Computed values

Task: estimate the GGA-PBEsol result for chalcopyrite MgSnP2.
Answer: calculated bandgap 1.27 eV

Q: What does GGA-PBEsol give for Y3Mg (Pm-3m, cubic)?
A: The calculated bandgap is 0.00 eV.

Task: estimate the HISS result for Zr2NiIn (P4/mmm, tetragonal).
Answer: atomic volume 18.9 A^3/atom

Task: estimate the HSE06 hybrid DFT result for La4SeO (Cm).
Answer: N(E) within ~0.4 eV of E_F 0.809 states/eV per atom

Task: estimate the r2SCAN meta-GGA result for Mg3Ir2RhSn3 (P-62m, hexagonal) (in the unit cell of Mg3Ir2RhGa3).
Answer: N(E) within ~0.2 eV of E_F 0.359 states/eV per atom

Task: estimate the GGA-PBEsol result for Cs2LiIrO6 (Fm-3m, cubic).
Answer: ΔE_f -1.09 eV atom⁻¹

Q: What does LDA+U give for Na2Ge2O5 (C2/m, monoclinic)?
A: The atomic volume is 12.7 A^3/atom.

Task: estimate the GGA-PBEsol result for Fe3PtMn2 (Cmmm) (on the lattice of Fe3PtPd2).
Answer: magnetic moment 2.39 μ_B/atom

Q: What does GGA-PBEsol give for CuInSO (C2/m, monoclinic) (remark: doubtful)?
A: The hole conductivity effective mass (directional harmonic mean) is 0.911 m_0.

Q: What does GGA-PBEsol give for In3AlAs4 (R3m, rhombohedral)?
A: The calculated bandgap is 0.00 eV.

Task: estimate the GGA-PBEsol result for CsBrF6 (R-3m, rhombohedral) (+2.25% biaxial (11-20) strain at constant perpendicular cell length) (remark: without LO-TO splitting).
Answer: maximum zone-center phonon frequency (no LO-TO splitting) 552 cm-1
Experiment gives unstrained CsBrF6 (R-3) a highest zone-centre phonon of 562 cm⁻¹ (powder, Raman).

Q: What does HSE06 hybrid DFT give for FeRuGa6 (Pmn21, orthorhombic)?
A: The crystal density is 7.239 g cm⁻³, the ⟨d_NN⟩ is 2.386 Å, the a is 6.594 Å, the b lattice parameter is 6.323 Å, the unit cell dimension c is 6.330 Å and the average bond length from Fe to its 9 closest atoms is 2.471 Å.

Task: estimate the HSE06 hybrid DFT result for In3As2Sb (Imm2, orthorhombic).
Answer: calculated lowest direct bandgap 0.157 eV

Q: What does r2SCAN+D4 give for α-AgGaO2 (under uniaxial strain of -3% in the [0001] direction)?
A: The atomic volume is 11.7 A^3/atom.
When unstrained AgGaO2 (Pna21) is measured, the volume is 13.59 Å³/atom (293 K, diffraction).

Task: estimate the HSE06 hybrid DFT result for Cu2InAlS4 (I-42m, tetragonal) (under uniaxial strain of -3% in the [001] direction).
Answer: a 5.485 Å, unit cell dimension c 10.54 Å, crystal density 4.159 g cm⁻³, ⟨d_NN⟩ 2.306 Å, minimum first-shell coordination distance d_min of S 2.265 Å and longest S bond length in the first coordination shell 2.479 Å

Task: estimate the MACE-MPA-0 (machine-learned potential) result for Ba2ScO3 (Immm, orthorhombic) (+1.5% strain along [001], no Poisson relaxation).
Answer: E_strain 1.812 meV atom⁻¹ and uniaxial stress (tension positive) 1.945 GPa

Q: What does PBEsol+D3(BJ) give for Mg2In2O5 (R3m) (-1.5% uniaxial strain along [0001])?
A: The atomic volume is 12.9 A^3/atom.

Q: What does HSE06 hybrid DFT give for LiBiF4 (I41/amd, tetragonal)?
A: The atomic volume is 13.4 A^3/atom.
Experiment gives LiBiF4 (I41/a) a volume of 13.25 Å³/atom (diffraction).

Q: What does PET-OMat-S (machine-learned potential) give for Mo2Ru2CoIrSi6 (Fmm2)?
A: The B_0 is 194 GPa.

Q: What does HSE06 hybrid DFT give for PbBi2SnO6 (R3) (remark: doubtful: the cell is unstable against strain in DFT)?
A: The c11 is 100.5 GPa, the c12 is 83.86 GPa, the c13 is 12.96 GPa, the c33 is 33.84 GPa and the c44 is 4.30 GPa.

Q: What does HSE06 hybrid DFT give for NaLiSrBr4 (Cm) (at 2 GPa) (remark: without LO-TO splitting)?
A: The maximum zone-center phonon frequency (no LO-TO splitting) is 325 cm-1.

Task: estimate the HISS result for ZnCdSi2P3As (P1, triclinic).
Answer: calculated lowest direct bandgap 2.292 eV

Task: estimate the HSE06 hybrid DFT result for scheelite-type CaMoO4 (I41/a).
Answer: ΔE_f -2.55 eV atom⁻¹
Experimentally, it has a formation enthalpy of -369.5 kcal/mol (298 K).

Task: estimate the HSE06 hybrid DFT result for TiTa2Si2C5 (P3m1, trigonal).
Answer: N(E) within ~0.2 eV of E_F 0.291 states/eV per atom